First-principles data

| Compound | Symmetry | Case | measured | Method | Remark | Average volume per atom [Å³ per atom] |
|---|---|---|---|---|---|---|
| PbLa2BaO6 | R-3 | - | - | GGA-PBEsol | - | 17.7 |
| NiRbO6I | P312 | at 6 GPa | - | HSE06 | - | 13.9 |
| IrPtCo6Si4 | Pm | -1% biaxial strain in the (001) plane | - | GGA-PBEsol | - | 11.2 |
| cubic perovskite MgKF3 | - | - | volume = 12.67 Å³/atom (diffraction) | r²SCAN | - | 12.5 |
| AlZn2Nb | P4/mmm | - | - | optB88-vdW | - | 15.2 |
| AlAg2 | Cmcm | - | - | PET-OMAD-S (machine-learned potential) | - | 16.0 |
| wurtzite-stannite SnHgAg2Se4 | - | +1% uniaxial strain along [010] | unstrained SnHgAg2Se4 (Pmn21): volume = 27.13 Å³/atom (diffraction) | SOGGA | - | 27.1 |
| CsClF2 | R-3m | - | - | HSE06 | doubtful: it relaxed to a cell whose proportions differ from the given one's by over 8% | 30.8 |
| Np3Se4 | I-43d | +1.2% uniaxial strain along [001] | unstrained Np3Se4 (I-43d): volume = 24.56 Å³/atom (diffraction) | GGA-PBEsol | - | 22.4 |
| CoB2SnO6 | R-3 | - | - | GGA-PBEsol | - | 9.5 |
| ordered Mg0.25Cd0.5Zn0.25Te | P-42m | - | - | HSEsol | - | 32.1 |
| Al4Ag5 | P-1 | +1.5% uniaxial strain along [001] | - | SevenNet-0 (machine-learned potential) | - | 17.0 |
| cubic ZrO2 | Fm-3m | - | volume = 10.99 Å³/atom (diffraction) | GGA-PBEsol | - | 10.8 |
| NiCo4 | Immm | -1.6% biaxial strain in the (100) plane | - | BEEF-vdW | - | 10.8 |
| CCl3F3Si | C2/m | at 6 GPa | CCl3F3Si (C2/m) at ambient pressure: volume = 21.24 Å³/atom (diffraction) | r2SCAN+D3(BJ) | - | 15.9 |
| Pd3ScMg2 | P4/mmm | - | - | GGA-PBEsol | - | 16.2 |
| In4Te2SeS | R3m | +0.75% biaxial strain in the (0001) plane | - | r2SCAN+D3(BJ) | - | 32.0 |
| C10H6N4O4 | Fmmm | at 1.5 GPa | C10H6N4O4 (Fmmm) at ambient pressure: volume = 9.86 Å³/atom (293 K, diffraction) | vdW-DF3-opt1 | - | 8.7 |
| ordered AlP0.5Sb0.5 | I-42d | - | - | r²SCAN | - | 24.6 |
| CdAg2SiSe2Te2 | Fmm2 | -1% biaxial strain in the (001) plane | - | HSE06 | - | 28.5 |
| BiCu2In2Sb | P-4m2 | - | - | LDA | - | 21.8 |
| VGe2 | P6_222 | - | - | r2SCAN+rVV10 | - | 14.3 |
| ordered Sn2CTe0.5Se0.5 | P-6m2 | at 3 GPa | - | HISS | - | 19.1 |
| V2NbTiN4 | P4/mmm | -2% biaxial strain in the (110) plane | - | GFN1-xTB (tight binding) | - | 8.0 |
| Ni2PtFe3 | Cmmm | - | - | EAM (force field) | - | 11.5 |
| Sn4Ti6Zr | R-3m | - | - | PET-MAD-S 1.6 (machine-learned potential) | - | 19.3 |
| BeHgS2 | R3m | - | - | r²SCAN | - | 19.7 |
| ordered MgNi5As1.5P0.5 | C2 | +3% biaxial strain in the (010) plane | - | HSE06 | - | 13.2 |
| SnV3O8 | P2 | +1.5% biaxial strain in the (100) plane | - | MACE-MPA-0 (machine-learned potential) | - | 11.0 |
| PtCo2FeN | P4/mmm | +1% biaxial strain in the (001) plane | - | GGA-PBEsol | - | 10.8 |
| InCu2Sc2 | P4/mbm | - | - | LDA | - | 16.7 |
| SnPbNa2O4 | P-6m2 | - | - | r²SCAN | - | 16.0 |